compound & space group & case & theory & remark & result & experiment \\
\hline
Ru$_3$Ni & #44 & - & r2SCAN meta-GGA & - & aggregate shear-wave velocity V$_S$ 3.483 km/s; Debye temperature Θ$_D$ from the average sound velocity 494.5 K & - \\
C$_{14}$H$_{10}$N$_2$ & #14 & external pressure of 2 GPa & r2SCAN+D4 & - & volume 8.1 A^3/atom & C14H10N2 (P21/c) at ambient pressure: volume 9.51 Å³/atom (296 K, diffraction) \\
Hf$_2$AuAg & #51 & - & r2SCAN meta-GGA & - & volume 19.2 A^3/atom & - \\
BiTaSe$_4$ & #12 & - & r2SCAN+D3(BJ) & - & enthalpy of formation -0.60 eV/atom & - \\
Ba2ZrGeO6 & P4/mmm & - & r2SCAN meta-GGA & - & enthalpy of formation -3.04 eV/atom & - \\
Pb$_3$Cd$_2$S$_5$ & #139 & - & HISS+SOC & - & calculated direct gap E$_g$,dir 0.822 eV; directionally averaged hole effective mass (harmonic mean) 0.203 m_0 & - \\
Sc$_3$Pt$_2$In & #123 & - & PET-OMat-S (machine-learned potential) & - & lowest ω$_{opt}$(Γ) (< 0 if imaginary) 48.93 cm⁻¹ & - \\
NiRhAl$_4$ & #65 & - & mBEEF & - & N(E) within ~0.2 eV of E$_F$ 0.232 states/eV per atom & - \\
Au$_3$InSbBi & #11 & - & MACE-MPA-0 (machine-learned potential) & without LO-TO splitting & highest-frequency Γ mode without LO–TO splitting 137 cm⁻¹ & - \\
chalcopyrite LiInSe$_2$ & #122 & - & MS2 & - & calculated band gap E$_g$ 2.10 eV & LiInSe2 (Pna21): band gap 2.86 eV \\
CaAgTeF & P4/nmm & -0.5% uniaxial strain along [001] & DFT (PBEsol) & - & electron band mass 0.22 m_0 & - \\
C$_{10}$H$_2$CuF$_{12}$O$_4$ & #2 & - & rVV10 & - & net spin moment 0.03 μB per atom & - \\
Hf$_5$C$_4$O & #166 & - & HSE06 hybrid DFT & - & N(E) within ~0.2 eV of E$_F$ 0.231 states/eV per atom & - \\
anticotunnite Li$_2$O & - & (100) biaxial strain, ε = -1.5% & GLLB-SC & doubtful & directionally averaged hole effective mass (harmonic mean) 1.715 m_0 & - \\
BaCaAu2As2 & P-3m1 & - & DFT (PBEsol) & - & enthalpy of formation -0.92 eV/atom & - \\
C2H4P4 & Cc & - & rVV10 & - & ρ$_{calc}$ 1.560 g/cm^3; average nearest-neighbor distance 1.472 Å; unit-cell edge length a 5.989 Å; b-axis length 14.32 Å; unit-cell parameter c 7.663 Å; conventional-cell β 100.1 degrees & - \\
Hf$_5$Ta & #189 & - & SevenNet-0 (machine-learned potential) & doubtful: it relaxed to a cell whose proportions differ from the given one's by over 8% & enthalpy of formation 0.06 eV/atom & - \\
Rb4CuAgP2 & Cm & - & DFT-LDA & doubtful: it includes the strain energy of another functional's geometry & E$_{rel}$ (reference: C2/m ordering, 100% unlike pairs) 1.847 meV/atom & - \\
Fe3Pt2Pd3 & P-4m2 & - & DFT (PBEsol) & - & net spin moment 1.34 μB per atom & - \\
Fe$_3$CoPdMn & #156 & external pressure of 20 GPa & vdW-DF2 & - & net spin moment 2.09 μB per atom & - \\
ScCl$_3$ & #14 & external pressure of 8 GPa & DFT-LDA & - & calculated band gap E$_g$ 2.34 eV & - \\
ScPt2Cd & P4/mmm & - & DFT (PBEsol) & - & N(E) within ~0.2 eV of E$_F$ 0.280 states/eV per atom; mean Fermi speed 7.662 10⁵ m/s & - \\
YClAt$_2$ & #160 & - & HSE06+D3 & - & electron band mass 0.60 m_0 & - \\
Ta$_4$Mo$_3$Ir & #47 & (001) biaxial strain, ε = +2.4% & OFR2 & - & N(E) within ~0.2 eV of E$_F$ 0.567 states/eV per atom; strain energy per atom 20.35 meV/atom; mean in-plane stress (negative in compression) 8.167 GPa & - \\
CuAu-ordered CuInS$_2$ & #115 & -0.5% uniaxial deformation along [110] & r2SCAN meta-GGA & - & median ħω of optical transitions 4.556 eV; strain energy per atom 0.087 meV/atom; axial stress under uniaxial loading (tensile positive) -0.220 GPa & - \\
La2Ag3Ni & Pmm2 & - & DFT (PBEsol) & - & enthalpy of formation -0.22 eV/atom & - \\
Sr$_5$Ga$_5$Sn & #187 & - & DFT (PBEsol) & - & calculated band gap E$_g$ 0.00 eV & - \\
TiCoCu & #129 & - & r2SCAN meta-GGA & - & N(E) within ~0.2 eV of E$_F$ 0.512 states/eV per atom; spin polarisation in the vicinity of the Fermi level -37.00 %; largest atomic spin magnetic moment 1.406 μ_B & - \\
Ca$_2$MnO$_3$ & #71 & - & DFT-LDA & - & electron band mass 1.57 m_0 & - \\
AgMnO2 & P-1 & - & DFT (PBEsol) & - & G$_{Hill}$ 35.00 GPa; VRH Young's modulus 95.73 GPa; largest atomic spin magnetic moment 3.436 μ_B; Poisson's ratio from the Hill-averaged bulk and shear moduli 0.367; aggregate compressional wave velocity V$_P$ 4.992 km/s; aggregate shear-wave velocity V$_S$ 2.286 km/s & - \\
Ga$_3$Se$_2$S & #156 & (0001) biaxial strain, ε = +1.5% & HSE06+D3 & - & volume 24.5 A^3/atom & - \\
NaLi$_2$CrO$_4$ & #121 & - & DFT (PBEsol) & - & volume 11.1 A^3/atom & - \\